crystal  symmetry  case  theory  remark  result  experiment
LaBiAl2O6  No. 121  -  PBEsol  -  minimum optical phonon frequency ω_min at the Γ point (imaginary modes negative) -123.1 cm^-1  -
D022 VPt3  -  under uniaxial strain of -1% in the [110] direction  optB88-vdW  -  mean density of states in a window of roughly ±0.2 eV centred on EF 0.874 states/eV per atom; average Fermi velocity 3.284 10⁵ m/s; near-EF spin polarization 30.19 %; highest spin magnetic moment among all atomic sites 0.630 μB  unstrained VPt3 (phase not stated): ordered moment = 1 μB (for V, 1.7 K, atomically ordered)
Ba3Au2  R-3  -  PBE+D3  -  mean density of states in a window of roughly ±0.4 eV centred on EF 0.793 states/eV per atom  -
hexagonal boron nitride  -  under uniaxial strain of +0.8% in the [11-20] direction  SCAN  -  CBM effective mass 0.53 m0  -
ReMoO6  No. 129  -1.5% isotropic strain within the (001) plane  MACE-MPA-0 (machine-learned potential)  -  volume 13.9 A^3/atom  -
Hf2WC3  No. 139  -  r2SCAN  -  crystallographic density Dx 13.71 g/cm^3; average nearest-neighbour interatomic distance 2.220 Å; a-axis lattice constant 3.212 Å; c-axis length 13.55 Å; avg. NN distance at the W site (6 neighbors) 2.247 Å  -
Sr2ZnN2  No. 139  +2% (100) biaxial strain, out-of-plane dimension fixed  LDA  -  strain energy per atom 9.415 meV atom⁻¹; mean in-plane stress (negative in compression) 4.026 GPa  -
In3PBi2  No. 156  -  PBE  doubtful: it includes the strain energy of another functional's geometry  enthalpy of formation 0.01 eV atom⁻¹  -
NbW3S5Se3  Pm  -  PBE+D3(BJ)  doubtful  mean density of states in a window of roughly ±0.4 eV centred on EF 0.264 states/eV per atom  -
Hf2VN3  No. 164  -  PET-MAD-S 1.6 (machine-learned potential)  -  B0 248 GPa  -
InAlO3  No. 194  -  PBE  -  CBM effective mass 0.27 m0  -
Mn2PBr  No. 166  -  SevenNet-0 (machine-learned potential)  not the ground state  volume 19.4 A^3/atom  -
MgZnSe2  P-4m2  -0.5% biaxial strain in the (100) plane  PBE  -  CBM effective mass 0.14 m0  -
GaAlPSb  R3m  +3% biaxial strain in the (10-10) plane, other dimensions held  PET-OMat-S (machine-learned potential)  -  minimum optical phonon frequency ω_min at the Γ point (imaginary modes negative) 74.31 cm^-1  -
AlYIn2O6  No. 156  under an applied pressure of 9 GPa  LDA  -  CBM effective mass 0.28 m0  -
In4Bi3Sb  No. 215  -  SevenNet-l3i5 (machine-learned potential)  -  B0 41 GPa  -
HfSi5N8  No. 82  -  PBE  doubtful  hole conductivity effective mass (directional harmonic mean) 1.905 m0  -
ZrSiTe (zirconium silicon telluride)  No. 129  +0.5% isotropic strain within the (100) plane  PBE+D3(BJ)  -  volume 20.7 A^3/atom  unstrained ZrSiTe (P4/nmm): volume = 21.58 Å³/atom (diffraction)
In3Al2GaSe4Te2  -  2D sheet, +1.5% uniaxial strain along the shortest lattice vector  PBE+D4  -  theoretical band gap 1.62 eV  -
Ni2AgIn  No. 187  +1.5% isotropic strain within the (0001) plane  PBEsol  -  strain component in the direction normal to (0001) -1.159 %  -
Sn3Se4S2  -  2D sheet, uniaxially strained in-plane by -2%, normal to a shortest lattice vector  PBEsol  -  CBM effective mass 0.33 m0  -
HfWSiPd  No. 47  under an applied pressure of 5 GPa  AM05  -  mean density of states in a window of roughly ±0.2 eV centred on EF 0.554 states/eV per atom  -
SiO2 (silicon(IV) oxide)  No. 180  +1.5% isotropic strain within the (10-10) plane  PBEsol  -  volume 14.0 A^3/atom  unstrained SiO2 (P6222): volume = 13.23 Å³/atom (diffraction)
Ba3V2O7  I4/mmm  -  PBE  -  GH 59.78 GPa; Hill-averaged Young's modulus 152.1 GPa; elastic stiffness c11 189.7 GPa; elastic stiffness c12 84.78 GPa; elastic stiffness c13 71.18 GPa; elastic stiffness c33 171.9 GPa  -
PtCuAl2  No. 8  -  RPBE  -  mean density of states in a window of roughly ±0.2 eV centred on EF 0.260 states/eV per atom; average Fermi velocity 7.763 10⁵ m/s  -
AlSbO4  P21  at 1.5 GPa  PBE  -  crystallographic density Dx 3.290 g/cm^3; average nearest-neighbour interatomic distance 1.774 Å; shortest Al–X distance (X any atom) 1.741 Å  -
ilmenite-type magnesium metastannate  -  -1.5% (0001) biaxial strain, out-of-plane dimension fixed  WC  -  theoretical minimum direct band gap 2.752 eV  -
Cr2MoO6  Aea2  -  r2SCAN  -  highest spin magnetic moment among all atomic sites 2.890 μB  -
W3MoSe8  No. 44  -2.25% isotropic strain within the (010) plane  PBE  doubtful  CBM effective mass 0.41 m0  -
PbOS  No. 129  -  PBE  -  mean density of states in a window of roughly ±0.2 eV centred on EF 0.734 states/eV per atom  -
MgZn5O6  No. 8  under uniaxial strain of -2% in the [100] direction  PBEsol  -  CBM effective mass 0.18 m0  -
ReTe2 (rhenium ditelluride)  No. 205  -  rVV10  -  mean density of states in a window of roughly ±0.4 eV centred on EF 0.936 states/eV per atom; near-EF spin polarization -37.42 %; highest spin magnetic moment among all atomic sites 0.560 μB; total energy per atom referenced to the 2H (trigonal prismatic) polymorph 47.41 meV atom⁻¹  -